## MoSi2-type Zr₂Pd(100) surface, 8.3 Å slab
LDA results
density of states within about 0.2 eV of the Fermi level: 1.081 states/eV per atom

## orthorhombic Si₃GeSn₂(100) surface (space group Imm2, no. 44), 8.2 Å slab, dangling bonds saturated with H
HSE06@PBE results
ionization energy: 4.83 eV

## HfTiO4 (space group P2/c), (001) surface, 10.1 Å film
HSE06 results
calculated smallest direct gap: 3.708 eV

## Ga3AlO6 (space group R3), neutral O vacancy (site 2 of 2), 40-atom cell
LDA results
calculated widest gap near the Fermi level: 2.542 eV
calculated gap between filled and empty levels: 2.542 eV
expt.: Al0.5Ga1.5O3 (alloy, monoclinic beta, C2/m): band gap 5.15 eV (film, XPS energy loss onset)

## cubic ordered Hg₀.₇₅Zn₀.₂₅Te (space group P4̄3m, no. 215), I_Te, substituted fraction x = 1/16
SCAN results
calculated gap between filled and empty levels: 0.000 eV

## trigonal Ge₆S₃Se₂Te (space group P3m1, no. 156)
PBEsol results
energy of formation: -0.24 eV/atom

## orthorhombic ordered PtSi₀.₅Ge₀.₅ (space group Pmc2₁, no. 26)
PET-OMat-S (machine-learned potential) results
energy of formation: -0.55 eV/atom

## tetragonal SnGeSeTe(110) surface (space group P4mm, no. 99), 5.9 Å slab
HSE06@PBE results
remark: doubtful: the step to a band edge, which was taken from another method's bands, may not hold here
electron affinity: 3.13 eV

## RbKBa3Sr3 (space group Pm)
r2SCAN+D4 results
remark: doubtful: it includes the strain energy of another functional's geometry
energy of mixing from RbKBa6 and RbKSr6 in the P-6m2 structure: -0.998 meV/atom

## orthorhombic indium(I) iodide (space group Cmcm, no. 63)
PBEsol results
lattice constant a: 4.744 Å
lattice constant b: 12.46 Å
lattice constant c: 4.690 Å
density: 5.791 g/cm³
mean distance to the nearest neighbour: 3.206 Å
shortest distance between two atoms: 3.206 Å
expt.: a = 4.75, b = 12.76, c = 4.91 Å (diffraction, on the paper's own axes), density 5.31 g/cm³ (orthorhombic, 298 K)

## delta3-molybdenum mononitride, B_N (site 2 of 2), B doping level: 12.5%
revTPSS results
density of states within about 0.4 eV of the Fermi level: 0.467 states/eV per atom

## trigonal Zn₄SO₃ (space group P3m1, no. 156)
PBE results
remark: doubtful: it includes the strain energy of another functional's geometry
energy of mixing from ZnO and ZnS in the P63mc structure: 96.88 meV/atom

## B19 MoIr (space group Pmma), (100) surface, 11.1 Å film
PBE results
mean distance to the nearest neighbour: 2.667 Å
distance between the film's outermost nuclei: 8.806 Å
shortest distance between two atoms: 2.641 Å

## tetragonal AlCu(110) surface (space group P4/mmm, no. 123), 3.9 Å slab
PBEsol results
density of states within about 0.2 eV of the Fermi level: 0.387 states/eV per atom

## C40 tantalum digermanide(0001) surface, 11.2 Å slab
PBEsol results
work function: 4.39 eV

## trigonal In₆As₃SbP₂ (space group P31m, no. 157)
PBEsol results
highest zone-centre vibration of the computed cell: 314.3 cm⁻¹
energy of mixing from In2AsSb and In2AsP in the P3m1 structure: -4.663 meV/atom

## TiNb2Al9 (space group C2/m)
r2SCAN results
lattice constant a: 13.81 Å
lattice constant b: 5.411 Å
lattice constant c: 5.069 Å
density: 4.202 g/cm³
mean distance to the nearest neighbour: 2.696 Å
β of the conventional cell: 96.15 °

## orthorhombic Sn₃SbAs₂ (space group Immm, no. 71)
PET-OMAD-S (machine-learned potential) results
elastic Debye temperature: 222.2 K

## rock-salt potassium iodide(001) surface, 10.8 Å slab
HSE06@PBE results
calculated smallest direct gap: 4.808 eV
expt.: bulk KI (rocksalt, Fm-3m): band gap 6.0 eV

## ZnCdBi4O12 (space group Pm)
HSE03 results
calculated band gap: 0.68 eV

## monoclinic ordered Bi₂Se₁.₅Te₁.₅ (space group Pm, no. 6)
PBE+D3(BJ) results
lattice constant a: 11.81 Å
lattice constant b: 4.230 Å
lattice constant c: 12.22 Å

## monoclinic GaAlSe₃(010) surface (space group Cm, no. 8), 5.7 Å slab
HSE06@PBE results
ionization energy: 5.97 eV

## rhombohedral GST124 (space group R3m, no. 160), Sn_Sb (site 2 of 2), substituted fraction x = 1/8
rev-vdW-DF2 results
substitution energy: -0.37 eV

## BiSbTe₃, two-dimensional crystal
revPBE results
calculated widest gap near the Fermi level: 0.826 eV
calculated gap between filled and empty levels: 0.826 eV